Calculated properties

Formula	Space group	lab value	Theory	Remark	Result
gillespite I (BaFeSi₄O₁₀)	-	a = 7.495, c = 16.05 Å (gillespite, X-ray diffraction)	RPBE	-	unit-cell edge length a 7.648 Å; unit cell dimension c 16.751 Å
alpha-NiS	P6₃/mmc	a = 9.616 Å (hexagonal)	BEEF-vdW	-	unit-cell edge length a 3.487 Å; unit cell dimension c 5.329 Å
zvyagintsevite (Pd₃Pb)	-	a = 4.035 Å (L1_2)	HSE06	-	unit-cell edge length a 4.073 Å
orthorhombic CrC₆O₆	Pnma	a = 11.769, b = 11.092, c = 6.332 Å (diffraction, on the paper's own axes)	BLYP	it relaxed far from the starting structure	unit-cell edge length a 18.226 Å; unit-cell edge length b 15.785 Å; unit cell dimension c 9.499 Å
cubic RuSe₂ (ruthenium selenide)	Pa3̄	a = 5.92 Å (C2 (pyrite type))	r2SCAN0	-	unit-cell edge length a 5.929 Å
Dy4GaSbS9	Aea2	a = 13.476, b = 13.81, c = 14.011 Å (293 K, diffraction, on the paper's own axes)	HSE06	-	unit-cell edge length a 13.464 Å; unit-cell edge length b 13.819 Å; unit cell dimension c 14.104 Å
C14 NbMn₂	-	a = 4.89, c = 8 Å (C14, powder, second phase present, XRD Rietveld)	MS2	-	unit-cell edge length a 4.832 Å; unit cell dimension c 7.998 Å
CdI2-type VCl₂	-	a = 3.601, c = 5.835 Å (CdI2 type)	SCAN	-	unit-cell edge length a 3.572 Å; unit cell dimension c 6.004 Å